DFT results

Compound, Space group, System, Method, Remark, Result, experimental value
AgInI4, P2/m, "sheet, 1 layer", PBE, -, calculated minimum direct band gap 0.926 eV, -
monoclinic Co₃Ni₃Sn₄Te₂S₂, "Cm, no. 8", -, PBEsol, -, crystallographic density Dx 8.162 g/cm^3; average nearest-neighbor distance 2.345 Å; cell parameter a 9.767 Å; lattice constant b 5.378 Å; lattice parameter c 9.370 Å; angle β between the conventional lattice vectors a and c 108.5 degrees, -
orthorhombic VWN₂ (vanadium tungsten nitride), "Imm2, no. 44", -, rev-vdW-DF2, -, DOS near EF (about ±0.4 eV) 0.500 states/eV per atom, -
α-NaS, "P6̄2m, no. 189", "(101̄0) slab, 4.4 Å slab", PBEsol, -, ionization potential (IP) 3.42 eV, -
tetragonal MgRh₂O₄ (magnesium rhodium oxide), "I4₁/amd, no. 141", -, PBEsol, -, calculated max. energy gap near EF 1.048 eV; calculated energy gap between occupied and unoccupied states 1.048 eV, -
Pb2LaNbS3O3, Pmm2, -, PBE, -, reciprocal of the direction-averaged inverse hole effective mass 1.007 m0, -
cubic Sn₅Ge₃ (tin germanide), "P4̄3m, no. 215", -, PBEsol, -, DOS near EF (about ±0.4 eV) 0.113 states/eV per atom, -
zinc-blende BSb, -, "(110) slab, 9.3 Å slab", PET-MAD-S 1.6 (machine-learned potential), -, surface energy σ 1.38 J m⁻², -
In4S4TeSe, P1, -, HSE03, "doubtful: the step to a band edge, which was taken from another method's bands, may not hold here", calculated band-gap energy 0.00 eV, -
Mo4SSe7, P3m1, -, PBE+D3(BJ), -, calculated max. energy gap near EF 0.583 eV; calculated energy gap between occupied and unoccupied states 0.583 eV, -
monoclinic CdSnO₃ (cadmium tin oxide), "C2/m, no. 12", "(001) slab, 7.2 Å slab", PBEsol, -, electron affinity χ 6.53 eV, -
oldhamite (CaS), -, -, PW91, -, calculated minimum direct band gap 3.200 eV, smallest direct gap = 5.34 eV